CaGa2S4 [Cccm] by r²SCAN, averaged at 300 K -> ⟨m$_h$*⟩ 0.85 m0
aluminum antimonide AlSb by r²SCAN+rVV10 (remark: without LO-TO splitting) -> highest Γ-point phonon frequency 317 cm⁻¹; vs experiment: highest zone-centre phonon = 319 cm⁻¹ (infrared reststrahlen reflectivity)
rubidium platinum selenide Rb$_2$PtSe$_2$ [Immm, #71] by derived from perturbation theory for the dielectric response (r²SCAN) -> maximum principal refractive index n$_{max}$ 2.79, ⟨Z*⟩(Pt) 0.40 e
potassium vanadium sulfide K$_3$VS$_4$ [I-43m, #217] by r²SCAN+rVV10 -> mean atomic volume 27 Å³ per atom; vs experiment: K3VS4 (Pnma): volume = 27.56 Å³/atom (diffraction)
thallium silver telluride TlAgTe [P4/nmm, #129] by r2SCAN meta-GGA -> ΔE vs. competing phases 8 meV per atom
calcium protactinium nitride CaPa$_2$N$_4$ [P2/m, #10] by r2SCAN meta-GGA (remark: without LO-TO splitting) -> highest Γ-point phonon frequency 634 cm⁻¹
CaPdAl intermetallic [Pbcm, #57] by r2SCAN meta-GGA -> mean atomic volume 21 Å³ per atom
Ca(SCN)2 [P21/c] by r2SCAN meta-GGA -> mean atomic volume 20 Å³ per atom; vs experiment: Ca(SCN)2 (C2/c): volume = 17.37 Å³/atom (diffraction)
magnesium indium tin phosphide MgIn$_2$SnP$_4$ [I-4, #82], gap: G0W0, wavelength: 589, thickness: 500 by an independent-particle absorption spectrum (r²SCAN+rVV10, shifted to G0W0's gap) (remark: on G0W0's gap) -> absorption coefficient at 589 nm 3.73 per μm, theoretical maximum solar cell efficiency for a film 500 nm thick 26.3 %, refractive index at a wavelength of 589 nm 3.31, 589 nm birefringence 0.028
Hg$_3$Se$_2$Cl$_2$ [P-4m2, #115] by r²SCAN+rVV10 -> calculated density 7.03 g/cm^3, ΔE vs. competing phases 131 meV per atom, cohesion energy 1.92 eV per atom; vs experiment: Hg3Se2Cl2 (cubic, I213): density = 7.65 g/cm³ (X-ray density)
cesium thorium telluride CsTh$_2$Te$_6$ [Amm2, #38] by r²SCAN+rVV10 -> magnetization M 0.0 μ_B/atom
lithium barium silver hydride LiBa$_2$AgH$_6$ [P4/mmm, #123] by a calculation of effective masses (r²SCAN on HSE06's structure, without spin-orbit coupling) -> ⟨m$_h$*⟩ 0.23 m0, DOS effective mass of electrons m$_{de}$ 0.62 m0, minimum directional electron effective mass 0.47 m0, largest principal value of the conduction-band effective mass tensor 0.75 m0, energy separation to the next conduction band at the CBM 0.16 eV, hole density-of-states effective mass 0.23 m0
lutetium indium oxide Lu$_3$InO$_6$ [Ia-3, #206] by r2SCAN meta-GGA -> E$_f$ -3.3 eV per atom
Zr6CoSn2 [P-62m] by r2SCAN meta-GGA -> magnetization M 0.0 μ_B/atom
CaBe2(PO4)2 [P21/c] by HSE06 hybrid DFT -> theoretical band-gap energy 7.9 eV
(HF)$_3$(NF$_3$) [R3, #146] by r²SCAN+D4 -> calculated density 1.90 g/cm^3, ΔE vs. competing phases 35 meV per atom
DyMgCu$_4$ intermetallic [F-43m, #216] by r2SCAN meta-GGA (remark: 4f levels left out) -> theoretical band-gap energy 0.0 eV
SnPBr [P3m1, #156] by HSE06 hybrid DFT -> theoretical band-gap energy 2.3 eV
DyRh2Sn [I4/mmm] by r2SCAN meta-GGA -> E$_f$ -0.9 eV per atom
MnP-type RuAs by r2SCAN meta-GGA -> magnetization M 0.0 μ_B/atom
TiNi$_2$Zn$_2$ intermetallic [I4/mmm, #139] by DFT (PBE) -> E$_f$ -0.3 eV per atom
rubidium barium cerium oxide Rb$_2$BaCeO$_4$ [C2/m, #12] by DD-r²SCANH with spin-orbit coupling -> theoretical band-gap energy 5.1 eV
YSeBr [Pmmn, #59] by r²SCAN+rVV10 -> calculated density 4.48 g/cm^3, ΔE vs. competing phases -9 meV per atom, cohesion energy 5.02 eV per atom
gold cadmium antimonide AuCdSb [F-43m, #216] by r2SCAN meta-GGA -> hyperbolic window width ΔE 0.00 eV, chroma 11, L* 78, a* (redness/greenness) -2, b* value -11, smallest principal plasma frequency ħω_p 4.72 eV
Heusler Fe2TiSn [Fm-3m] by r2SCAN meta-GGA -> highest magnetic moment on any atom 2.19 μB, magnetisation μ$_{0M}$ 0.00 T, magnitude of the spin polarisation P at the Fermi energy 0.0 %
MgGa2Te4 [I-42m] by r2SCAN meta-GGA -> E$_f$ -0.6 eV per atom
RbSeH [P4/nmm] by r²SCAN+rVV10 -> calculated density 3.61 g/cm^3, cohesion energy 2.76 eV per atom
ThPoTe$_3$ [P4/nmm, #129] by rev-vdW-DF2 -> magnetization M 0.0 μ_B/atom
gold titanium telluride AuTiTe$_5$ [Cmcm, #63] by r²SCAN+rVV10 -> mean atomic volume 30 Å³ per atom
lanthanum rhodium boride LaRh$_3$B$_2$ [P6/mmm, #191] by isotropic Eliashberg theory in r²SCAN -> isotropic Eliashberg T$_c$ (r2SCAN) 6.5 K; vs experiment: superconducting temperature = 2.82 K (CaCu5 type)
aluminum tantalum oxide AlTaO$_4$ [P-42$_1$m, #113] by r2SCAN meta-GGA (remark: without LO-TO splitting) -> highest Γ-point phonon frequency 889 cm⁻¹
YOI [P4/nmm, #129] by r2SCAN meta-GGA -> DOS effective mass of electrons m$_{de}$ 5.75 m0, minimum directional electron effective mass 1.11 m0, largest principal value of the conduction-band effective mass tensor 2.32 m0, energy separation to the next conduction band at the CBM 0.01 eV, hole density-of-states effective mass 3.60 m0, m$_h$* along the lightest direction 0.52 m0